Simulation summary

We ran HSE06 on PbTa2V2O11 (R-3m) and found that its electronic permittivity is 4.18, its refractive index is 2.05, its birefringence is 0.076, its reflectance below the gap is 0.118 and its electronic polarisability is 29.7 Å³ per formula unit.
When KNaEuNbO5 (P4/nmm) is calculated with HSE06, the electronic permittivity is 3.32, the refractive index is 1.82, the birefringence is 0.064, the reflectance below the gap is 0.085 and the electronic polarisability is 13.8 Å³ per formula unit.
When Sr₆Sb₂AsP (P2₁/c) is calculated with HSE06, the electronic permittivity is 7.05, the refractive index is 2.66, the birefringence is 0.054, the reflectance below the gap is 0.205 and the electronic polarisability is 58.7 Å³ per formula unit.
When KGd₂CuSe₄ (Cmcm) is calculated with r²SCAN+rVV10 and PBEsol, the electronic permittivity is 8.08, the ionic permittivity is 7.92, the refractive index is 2.84, the birefringence is 0.303, the reflectance below the gap is 0.230 and the electronic polarisability is 34.5 Å³ per formula unit.
We ran HSE06 on Ag₂SbBS₄ (Pmn2₁) and found that its electronic permittivity is 8.06, its refractive index is 2.84, its birefringence is 0.675, its reflectance below the gap is 0.229 and its electronic polarisability is 27.4 Å³ per formula unit.
We ran r²SCAN+U and HSE06 on Li₂MnF₆ (P3̄m1) and found that its electronic permittivity is 2.45, its ionic permittivity is 4.84, its refractive index is 1.56, its birefringence is 0.023, its reflectance below the gap is 0.048 and its electronic polarisability is 7.03 Å³ per formula unit.
We ran HSE06 on Mn₂V₃O₈ (C2/m) and found that its electronic permittivity is 5.22, its refractive index is 2.28, its birefringence is 0.415, its reflectance below the gap is 0.153 and its electronic polarisability is 19.9 Å³ per formula unit.
We ran HSE06 on YFeTeO₆ (P3̄1c) and found that its electronic permittivity is 3.85, its refractive index is 1.96, its birefringence is 0.164, its reflectance below the gap is 0.106 and its electronic polarisability is 13.0 Å³ per formula unit.
When PbTi3O7 (P21/m) is calculated with HSE06, the electronic permittivity is 5.40, the refractive index is 2.32, the birefringence is 0.078, the reflectance below the gap is 0.159 and the electronic polarisability is 19.0 Å³ per formula unit.
When CuZnPdF₆ (P3̄1c) is calculated with HSE06, the electronic permittivity is 2.68, the refractive index is 1.64, the birefringence is 0.018, the reflectance below the gap is 0.058 and the electronic polarisability is 9.39 Å³ per formula unit.
Experimentally, MgTa2O6 (P42/mnm) has a refractive index of 2.18 (along c, direct focusing in a polarizing microscope). We ran r2SCAN on MgTa₂O₆ (Pbcn) and found that its electronic permittivity is 4.19, its ionic permittivity is 13.4, its refractive index is 2.05, its birefringence is 0.168, its reflectance below the gap is 0.118 and its electronic polarisability is 12.6 Å³ per formula unit.
We ran r²SCAN and r²SCAN+rVV10 on RhTe6Br3 (R-3c) and found that its electronic permittivity is 10.0, its ionic permittivity is 12.0, its refractive index is 3.16, its birefringence is 0.749, its reflectance below the gap is 0.270 and its electronic polarisability is 55.3 Å³ per formula unit.
We ran HSE06 on Ag₂Bi₂Al₂S₃Cl₈ (P6̄2c) and found that its electronic permittivity is 3.95, its refractive index is 1.99, its birefringence is 0.183, its reflectance below the gap is 0.109 and its electronic polarisability is 53.6 Å³ per formula unit.
We ran HSE06 on K₆CuSi₂O₈ (P1̄) and found that its electronic permittivity is 2.46, its refractive index is 1.57, its birefringence is 0.099, its reflectance below the gap is 0.049 and its electronic polarisability is 22.5 Å³ per formula unit.
We ran r2SCAN on CaCu₂O₄ (Pmna) and found that its electronic permittivity is 6.56, its ionic permittivity is 3.37, its refractive index is 2.56, its birefringence is 0.797, its reflectance below the gap is 0.192 and its electronic polarisability is 13.2 Å³ per formula unit.
We ran r2SCAN on BaYCuS₃ (Cmcm) and found that its electronic permittivity is 6.03, its ionic permittivity is 8.09, its refractive index is 2.46, its birefringence is 0.159, its reflectance below the gap is 0.178 and its electronic polarisability is 20.8 Å³ per formula unit.
When CaLa₂Se₄ (I4̄2d) is calculated with HSE06, the electronic permittivity is 7.38, the refractive index is 2.72, the birefringence is 0.018, the reflectance below the gap is 0.213 and the electronic polarisability is 29.7 Å³ per formula unit.
Measurements on MnSe (Fm-3m) find a refractive index of 3.12 (at 589 nm). Measurements on MnSe (α, Fm-3m) find an electronic permittivity of 8 (between 0.1 and 1.0 eV, infrared reflectivity dispersion analysis). We ran HSE06 on NiAs-type MnSe and found that its electronic permittivity is 8.47, its refractive index is 2.91, its birefringence is 0.028, its reflectance below the gap is 0.239 and its electronic polarisability is 6.72 Å³ per formula unit.
We ran HSE06 on AgNiF₅ (C2/c) and found that its electronic permittivity is 4.32, its refractive index is 2.08, its birefringence is 0.969, its reflectance below the gap is 0.123 and its electronic polarisability is 11.6 Å³ per formula unit.
We ran HSE06 on TiTaSbO₆ (P1̄) and found that its electronic permittivity is 5.19, its refractive index is 2.28, its birefringence is 0.125, its reflectance below the gap is 0.152 and its electronic polarisability is 15.4 Å³ per formula unit.
When SnW(PO₄)₂ (C2/m) is calculated with HSE06, the electronic permittivity is 3.59, the refractive index is 1.89, the birefringence is 0.086, the reflectance below the gap is 0.095 and the electronic polarisability is 17.7 Å³ per formula unit.
When BaSrAuBi (F-43m) is calculated with r²SCAN and r²SCAN+rVV10, the electronic permittivity is 19.0, the ionic permittivity is 11.1, the refractive index is 4.36, the birefringence is 0.000, the reflectance below the gap is 0.393 and the electronic polarisability is 27.2 Å³ per formula unit.
We ran HSE06 on β-CrAsO₄ and found that its electronic permittivity is 3.85, its refractive index is 1.96, its birefringence is 0.020, its reflectance below the gap is 0.106 and its electronic polarisability is 7.85 Å³ per formula unit.
We ran r2SCAN on dipotassium rhodizonate (KC₃O₃) and found that its electronic permittivity is 3.24, its ionic permittivity is 2.67, its refractive index is 1.80, its birefringence is 0.576, its reflectance below the gap is 0.082 and its electronic polarisability is 10.2 Å³ per formula unit.
When strontium hexaferrite (SrFe₁₂O₁₉) is calculated with HSE06, the electronic permittivity is 5.56, the refractive index is 2.36, the birefringence is 0.141, the reflectance below the gap is 0.163 and the electronic polarisability is 50.0 Å³ per formula unit.
When BaYSi₄N₇ (P6₃mc) is calculated with r2SCAN, the electronic permittivity is 4.88, the ionic permittivity is 7.54, the refractive index is 2.21, the birefringence is 0.001, the reflectance below the gap is 0.142 and the electronic polarisability is 21.1 Å³ per formula unit.
We ran r2SCAN on Zn₃In₂O₆ (R3m) and found that its electronic permittivity is 4.46, its ionic permittivity is 9.08, its refractive index is 2.11, its birefringence is 0.019, its reflectance below the gap is 0.128 and its electronic polarisability is 17.9 Å³ per formula unit.
When Rb₂MoO₄ (Pnma) is calculated with HSE06, the electronic permittivity is 2.55, the refractive index is 1.60, the birefringence is 0.023, the reflectance below the gap is 0.053 and the electronic polarisability is 11.6 Å³ per formula unit.
We ran HSE06 on AlCrO₃ (R3̄) and found that its electronic permittivity is 4.05, its refractive index is 2.01, its birefringence is 0.033, its reflectance below the gap is 0.113 and its electronic polarisability is 5.49 Å³ per formula unit.
We ran r²SCAN and r²SCAN+rVV10 on CaY₂Se₄ (Imma) and found that its electronic permittivity is 5.89, its ionic permittivity is 7.63, its refractive index is 2.43, its birefringence is 0.081, its reflectance below the gap is 0.173 and its electronic polarisability is 28.9 Å³ per formula unit.
We ran HSE06 on SrMoF5 (C2/c) and found that its electronic permittivity is 2.13, its refractive index is 1.46, its birefringence is 0.012, its reflectance below the gap is 0.035 and its electronic polarisability is 8.02 Å³ per formula unit.
We ran HSE06 on Bi₂Ge₂O₇ (C2/m) and found that its electronic permittivity is 4.13, its refractive index is 2.03, its birefringence is 0.135, its reflectance below the gap is 0.116 and its electronic polarisability is 19.8 Å³ per formula unit.